First-principles data

[PBEsol] Cu3Au-type PtNi3, (111) slab, 4.2 Å film (remark: doubtful): net magnetic moment μ = 0.7 μ_B/atom
[r²SCAN] epsilon-FeSi (P2_13), B at the Si position, 1 in 16 (remark: doubtful: the cells may be in different spin or electronic states, so their differences needn't come from the stated change): a-axis lattice constant = 4.420 Å, mean dopant–neighbour distance over the 13 closest atoms = 2.490 Å, volumetric strain based on volume per atom = 1.047 %
[r²SCAN] orthorhombic ordered Sc0.6In0.4N (Immm), (010) slab, 9.1 Å film: avg. NN distance r_NN = 2.235 Å, slab thickness d between the centres of the outermost atoms = 6.937 Å, shortest interatomic distance d_min = 2.174 Å
[SevenNet-l3i5 (machine-learned potential)] orthorhombic Pt2Pd3 (Immm), (001) slab, 13.9 Å film: surface energy γ = 1.3 J/m^2
[PBE+D3(BJ)] hexagonal GaS (P-6m2): atomic volume = 22 Å^3/atom [experimental value: GaS (P63/mmc): volume = 21.57 Å³/atom (diffraction)]
[AM05] η2-AlCu, Au at the Cu position (site 3 of 3), 1 in 15 (remark: doubtful: it includes the strain energy of another functional's geometry): ΔE_sub = -0.1 eV
[LDA] TaMoO4 (Pm), sheet, 2 layers: electron work function = 7.9 eV
[MACE-MPA-0+D3(BJ) (machine-learned potential)] monoclinic LaYNb2O8 (C2): atomic volume = 13 Å^3/atom
[PBEsol] FeB-type HfSi (Pnma), (001) slab, 5.2 Å film: surface energy γ = 2.6 J/m^2
[PBE] trigonal InGaNSb (P3m1), (11-20) slab, 3.9 Å film: electron affinity (EA) = 3.5 eV
[TPSS] Sn3Se2Te (Immm), (100) surface, 8.7 Å film: ionization potential = 4.3 eV
[optB86b-vdW] chalcopyrite ZnGeAs2, (110) slab, 8.1 Å film (remark: doubtful: it includes the strain energy of another functional's geometry): surface energy γ = 0.8 J/m^2